Computed values

Task: estimate the PBEsol result for Cs2InBiF6 (Fm-3m).
Answer: crystal density 5.218 g/cm3, average nearest-neighbour interatomic distance 2.520 Å, lattice constant a 9.639 Å and ⟨d_NN⟩ (In site, 6-fold coordination) 2.561 Å

Task: estimate the r2SCAN result for Cs2K3CuO2Te (P-4m2).
Answer: crystal density 3.396 g/cm3, average nearest-neighbour interatomic distance 2.593 Å, lattice constant a 5.766 Å, lattice constant c 8.917 Å and ⟨d_NN⟩ (Cu site, 2-fold coordination) 1.799 Å

Task: estimate the PBEsol result for KLiNb2S6 (R32).
Answer: crystal density 3.434 g/cm3, average nearest-neighbour interatomic distance 2.473 Å, lattice constant a 6.591 Å, lattice constant c 16.35 Å and ⟨d_NN⟩ (S site, 2-fold coordination) 2.421 Å

Task: estimate the r2SCAN result for ZnCd2F2Br4 (Pmmm).
Answer: crystal density 4.152 g/cm3, average nearest-neighbour interatomic distance 2.342 Å, lattice constant a 7.860 Å, length of lattice vector b 7.907 Å and lattice constant c 8.339 Å

Q: What does PBEsol give for Ga3BP4 (R3m)?
A: The crystal density is 3.986 g/cm3, the average nearest-neighbour interatomic distance is 2.202 Å, the lattice constant a is 3.688 Å, the lattice constant c is 36.48 Å and the ⟨d_NN⟩ (B site, 4-fold coordination) is 2.147 Å.

Task: estimate the PBEsol result for TiNbNi3Al3 (R3m).
Answer: crystal density 6.135 g/cm3, average nearest-neighbour interatomic distance 2.464 Å, lattice constant a 4.162 Å, lattice constant c 21.53 Å and ⟨d_NN⟩ (Nb site, 14-fold coordination) 2.800 Å

Task: estimate the PBEsol result for SiC (P-6m2).
Answer: crystal density 3.728 g/cm3, average nearest-neighbour interatomic distance 2.079 Å, lattice constant a 2.838 Å, lattice constant c 2.561 Å and shortest distance between silicon and a neighbouring atom 2.079 Å
Measurements on SiC (4H, P63mc) find a density of 3.211 g/cm³.

Q: What does PBE give for SnGe (P63mc) (at 6 GPa)?
A: The crystal density is 5.873 g/cm3, the average nearest-neighbour interatomic distance is 2.597 Å and the shortest distance between tin and a neighbouring atom is 2.597 Å.

Q: What does PBEsol give for η-AuSn4 (Ccce)?
A: The crystal density is 8.962 g/cm3, the average nearest-neighbour interatomic distance is 2.861 Å, the lattice constant a is 6.487 Å, the length of lattice vector b is 11.77 Å, the lattice constant c is 6.520 Å and the ⟨d_NN⟩ (Au site, 8-fold coordination) is 2.874 Å.
In experiments on it, a = 6.547, b = 11.757, c = 6.496 Å (X-ray diffraction, on the paper's own axes). In experiments on AuSn4 (η, PtSn4 type, Aea2), the density is 9.2 g/cm³.

Task: estimate the PBE result for Ba2SbTaO6 (P4/mmm).
Answer: crystal density 7.219 g/cm3, average nearest-neighbour interatomic distance 2.244 Å, lattice constant a 4.236 Å, lattice constant c 8.633 Å and ⟨d_NN⟩ (Sb site, 6-fold coordination) 2.199 Å

Task: estimate the PBEsol result for SnTa4C3Ge2 (P3m1).
Answer: crystal density 10.10 g/cm3, average nearest-neighbour interatomic distance 2.170 Å, lattice constant a 3.318 Å, lattice constant c 17.66 Å and average distance from the Ta site to its first coordination shell 2.030 Å

Task: estimate the r2SCAN result for MgCu5S3Se3 (P3m1).
Answer: crystal density 4.782 g/cm3, average nearest-neighbour interatomic distance 2.283 Å, lattice constant a 3.787 Å, lattice constant c 18.88 Å and ⟨d_NN⟩ (Cu site, 4-fold coordination) 2.317 Å